optB86b-vdW run on (001) pyrite-type PtBi2 surface, 13.4 Å thin film finished: work function = 4.25 eV
LDA run on (001) Hf2NbN3 surface (No. 63), 6.7 Å thin film finished: work function = 2.57 eV
PBE run on (0001) hcp Fe surface, 3.8 Å thin film (remark: doubtful) finished: work function = 5.02 eV; vs experiment: Fe (bcc, Im-3m): work function 4.68 eV (He I UPS)
PBE run on (11-20) γ-MoC surface (No. 187), 7.3 Å thin film finished: work function = 4.25 eV; vs experiment: MoC (phase not stated): work function 3.8 eV
PBEsol run on (11-20) NaSnS2 surface (No. 166), 5.8 Å thin film finished: work function = 4.55 eV
r2SCAN run on (11-20) hexagonal FeTe surface (No. 194), 6.0 Å thin film (remark: doubtful) finished: work function = 4.58 eV; vs experiment: FeTe (P4/nmm): work function 4.43 eV (film, 10 layers, (001) face, UPS)
PBE+D3(BJ) run on NbW2S6 (No. 8), isolated sheet, N = 2 layers finished: work function = 5.90 eV
r2SCAN run on (010) RuIrO4 surface (No. 65), 9.5 Å thin film finished: work function = 6.00 eV
LDA run on CrTe, (10-10)-oriented slab, approximately 10 Å thick, with Se on the outermost Te sites finished: work function = 4.51 eV
LDA run on (110) Sr surface (No. 229), 9.9 Å thin film finished: work function = 1.31 eV; vs experiment: Sr (Fm-3m): work function 2.74 eV (mean of literature values, surface cleanliness less certain)
revPBE run on (100) NiCu surface (No. 12), 16.2 Å thin film finished: work function = 4.86 eV
PBE run on TaMoSe4, isolated sheet finished: work function = 5.41 eV